Calculated properties

Compound, Symmetry, Case, Method, Remark, Result, experiment
Cs2PdHgI6, "I4/mmm, #139", -, PW91, doubtful, hole mass (harmonic mean over directions) 1.104 m_e, -
CaCd2As2 (11-20), "P-3m1, #164", 6.7 Å thick film, PBE0@PBE, -, calculated smallest direct gap 1.341 eV, -
TiCoNiSi6, P3m1, -, DFT (PBEsol), -, lattice constant a 3.667 Å; lattice constant c 10.76 Å, -
B4 MgO (11-20), -, 6.6 Å thick film, r2SCAN+D4, -, ionization potential 5.85 eV, MgO (Fm-3m): ionisation energy 9.1 eV (UPS)
GeSiN2O (100), "P21, #4", 19.2 Å thick film, DFT-LDA, -, calculated smallest direct gap 3.293 eV, -
TiSn2S3Se3, "P3m1, #156", "Bi substituting for Sn (Bi_Sn) (site 2 of 2), 1/8 substitution", DFT-LDA, doubtful: it includes the strain energy of another functional's geometry, substitution energy 1.20 eV, -
α-quartz-type BeF2 (0001), -, 7.0 Å thick film, DFT-LDA, -, electron affinity 3.02 eV, -
Hf2TaNbTe8, "C2/m, #12", -, rev-vdW-DF2, -, density of states within about 0.4 eV of the Fermi level 0.533 states/eV per atom; energy of mixing from HfTaTe4 and HfNbTe4 in the P2/m structure -0.485 meV/atom, -
HfSnSi2O8, "Imm2, #44", -, DFT (PBEsol), -, mean electron mass 0.34 electron masses, -
Al8P4SbAs3, "R3m, #160", -, PW91, doubtful: it includes the strain energy of another functional's geometry, energy of formation -0.53 eV per atom, -
TaW2N3, P-6m2, -, r2SCAN+SOC, -, density of states within about 0.2 eV of the Fermi level 0.445 states/eV per atom, -
Zn2HfO4, "Fd-3m, #227", -, DFT (PBEsol), -, static permittivity 12.5, -
Pt2STe, -, "neutral S vacancy in a sheet, 36-atom cell", DFT-LDA, -, height between the outermost atoms 4.071 Å; mean outward shift of the defect site's first shell of neighbours 0.173 Å; largest shift of a host atom 0.173 Å, -
Fe3Co2Ni (11-20), "P-3m1, #164", 4.0 Å thick film, DFT (PBE), -, work function 4.76 eV, -
In4AlGaAs6, "Cm, #8", -, RPBE, -, calculated band gap 0.36 eV, -
ScAlBr6, "R-3, #148", -, PW91, doubtful: it includes the strain energy of another functional's geometry, energy of formation -1.43 eV per atom, -
FeB-type TiB (001), -, 9.0 Å thick film, PET-OMat-S (machine-learned potential), -, surface energy 2.95 J/m², -
NaAlSi, "Cmme, #67", "Sn substituting for Si (Sn_Si), (110)-oriented, in-plane biaxial strain of -1%, 1 of 8 sites doped", DFT (PBE), -, lattice constant a 5.787 Å; lattice constant b 5.987 Å; lattice constant c 7.275 Å; mean distance from the doped site to its 4 nearest neighbours 2.784 Å; change in volume per atom 1.539 %, -
CrNb2CN2 (010), "Imm2, #44", 8.6 Å thick film, DFT (PBEsol), -, surface energy 1.36 J/m², -
VWMoSi6 (100), "Fmm2, #42", 4.5 Å thick film, DFT (PBE), doubtful: it includes the strain energy of another functional's geometry, surface energy 2.12 J/m², -
SnPbS2 (110), "P4/mmm, #123", 8.8 Å thick film, DFT-LDA, doubtful: the gap is so narrow that the bands may be crossed or inverted, calculated band gap 0.14 eV, bulk SnPbS2 (Pnma): optical gap 1.05 eV
C, -, "substitutional As dopant (As_C) in a sheet, 1/32 substitution", HSE06 hybrid DFT, -, calculated gap between filled and empty levels 0.940 eV; net spin moment of the cell 1 μB; largest spin moment on one atom 0.119 μB, -
ordered Mg0.5Zn0.5O, "P-4m2, #115", -, PBEsol+U, -, volume 11.9 Å³ per atom, -
MnSb, P63/mmc, -, r2SCAN meta-GGA, doubtful, volume 21.7 Å³ per atom, volume 21.42 Å³/atom (diffraction)
TaSnS2, "P63/mmc, #194", "Se substituting for S (Se_S), 1/16 substitution", r2SCAN meta-GGA, doubtful, density of states within about 0.4 eV of the Fermi level 0.249 states/eV per atom, -
CuPt-ordered In2AsSb, R3m, "(11-20) surface, 8.9 Å film", DFT (PBE), -, ionization potential 4.62 eV, -
Si3CO8, "C2, #5", -, DFT (PBEsol), -, density 2.651 g/cm³; mean distance to the nearest neighbour 1.522 Å; lattice constant a 6.569 Å; lattice constant b 6.560 Å; lattice constant c 6.519 Å; β of the conventional cell 90.32 °, -
Ag (001), -, 4.1 Å thick film, DFT (PBE), -, work function 4.44 eV, "work function 4.64 eV (fcc, single crystal, (001) face)"
AgCuIn2S4, I-4, "(100) surface, 5.6 Å film", r2SCAN meta-GGA, -, ionization potential 5.23 eV, -
FeCoNi2 (110), "Pmm2, #25", 8.1 Å thick film, r2SCAN meta-GGA, -, net moment 1.54 μB per atom, -
Al2Ga6Te3Se3S2, "Pm, #6", -, PET-OMAD-S+D3(BJ) (machine-learned potential), -, volume 24.2 Å³ per atom, -
RuCoSi2, P4/mmm, -, DFT (PBEsol), -, density of states within about 0.2 eV of the Fermi level 0.441 states/eV per atom; mean Fermi velocity 4.048 10⁵ m/s, -